First-principles data

RbCdF3 (No. 221), on the lattice of RbMnF3 by PBEsol → shear modulus (Hill average) 31.55 GPa, Young's modulus (Hill average) 87.00 GPa, elastic constant C11 223.2 GPa, elastic constant C12 67.67 GPa, elastic constant C44 15.45 GPa, highest zone-centre vibration of the computed cell 626.6 cm⁻¹; vs lab value: unstrained RbCdF3 (Pm-3m): shear modulus 25.7 GPa, C11 109.6 GPa, C12 37.3 GPa, C44 20.4 GPa
LiInO2 (No. 129), -1.5% biaxial strain in the (001) plane by PBE+D3(BJ) → lowest optical phonon at the zone centre (negative if imaginary) 61.87 cm⁻¹
SnGeGaSb3S8 (Pm) by PBE+D3(BJ) → mean distance from the S site to its first shell of neighbours 2.930 Å
hexagonal ZnS, +1.2% shear strain between [11-20] and [1-100] by PBEsol → calculated smallest direct gap 1.900 eV; vs lab value: unstrained ZnS (2H, P63mc): band gap 3.91 eV (2 K, gap at Gamma)